Calculated properties

| crystal | space group | system | theory | result | experiment |
|---|---|---|---|---|---|
| rhombohedral BaTiO$_3$ | - | at 10 GPa | DFT (PBE) | unit-cell edge length a 5.609 angstrom; lattice constant c 6.879 angstrom; calculated density 6.199 g/cm³; avg. NN distance r$_{NN}$ 2.079 angstrom; shortest bond length from Ba to its first coordination sphere 2.765 angstrom; longest Ba bond length in the first coordination shell 2.849 angstrom | BaTiO3 (P4mm) at ambient pressure: density = 6.017 g/cm³ (theoretical (fully dense) density); BaTiO3 (R3m) at ambient pressure: a = 5.656, c = 6.953 Å (diffraction) |
| As1 Ba1 Li2 Mg1 O8 P1 | No. 143 | - | DFT (PBE) | volume per atom 12 A^3/atom | - |